Computed values

V6PbBa2O18 (C222); vdW-DF2 (remark: doubtful); harmonic mean of the directional hole effective masses 3.637 m_e
chromium silicon telluride (R-3), +2.4% uniaxial strain along [1-100], other dimensions held; r²SCAN+D3(BJ); magnetic moment 0.60 μB/atom; vs expt.: unstrained CrSiTe3 (R-3): saturation moment per atom = 0.56 μB (single crystal, 2 K, vibrating sample magnetometry)
BiLaNa2Se2S2 (P2/m); SOGGA; computed VBM–CBM gap 1.56 eV
SiGeSe4O12 (P-1); r²SCAN+D3(BJ); ω_max(Γ) of the simulation cell 875.7 cm-1; energy relative to the composition-weighted average of GeSe2O6 and SiSe2O6 in their P21/c forms 1.494 meV per atom
In3AlPd2 (Pn-3m); PET-OMAD-S (machine-learned potential); transverse elastic wave velocity in the polycrystal 1.752 km/s; Debye temperature from elastic wave velocities 215.4 K
La3In2Al (P-3m1); PBEsol; cell volume per atom 28.6 A^3/atom
RbAuC2 (P42/mmc); TPSS; ΔEf 0.12 eV per atom
AlIn4Sb5 (R3m); optB88-vdW (remark: doubtful: it includes the strain energy of another functional's geometry); ΔEf -0.10 eV per atom
In2CuAgTe4 (I-4), at 3 GPa; r²SCAN (remark: without LO-TO splitting); highest Γ-point phonon frequency 187 cm-1
Zn2Rh2CaB (P4/mmm); LDA; mean density of states in a window of roughly ±0.2 eV centred on EF 0.376 states/eV per atom
TlKS (P3m1); N12; Debye temperature from elastic wave velocities 125.3 K
Ti2PbO5 (Pmmn); BEEF-vdW; harmonic mean of the directional hole effective masses 1.843 m_e
ZnFeRuTa (Imm2); HISS; magnetic moment 0.28 μB/atom
iron monoaluminide (Pm-3m); LDA; mean density of states in a window of roughly ±0.2 eV centred on EF 1.158 states/eV per atom; mean carrier speed at the Fermi energy 3.074 10⁵ m/s; electron spin polarization in an energy window around EF -62.12 %; maximum spin magnetic moment on a single atom 0.691 μB; vs expt.: ordered moment = 0 μB (for Fe)
Au3Pt2 (R-3m), +2% biaxial strain in the (0001) plane; HSE06; mean density of states in a window of roughly ±0.2 eV centred on EF 0.357 states/eV per atom; average in-plane stress (σxx + σyy)/2 (tensile > 0) 5.302 GPa
SnHfS4 (C2/m); rVV10; ΔEf -1.04 eV per atom
GeSiO4 (Cmmm), +4.5% shear strain between [001] and [100]; PET-OMat-S+D3(BJ) (machine-learned potential); strain energy 11.67 meV per atom; σ_shear 9.530 GPa
IrLiSe2 (R-3m); BEEF-vdW; cell volume per atom 19.0 A^3/atom
CdMgS2 (P3m1); r²SCAN; ΔEf -1.22 eV per atom
SnSi3 (Imm2); HSE06; computed minimum direct band gap 0.780 eV
AgNaS (Cmme); TASK; harmonic mean of the directional hole effective masses 0.917 m_e
ZnAg2Au (P4/mmm); PBEsol; Debye temperature from elastic wave velocities 217.2 K
CdHgZn2Te4 (P-42m); SOGGA; harmonic mean of the directional hole effective masses 0.105 m_e
YSc2InN4 (Pmmm); r²SCAN; cell volume per atom 12.6 A^3/atom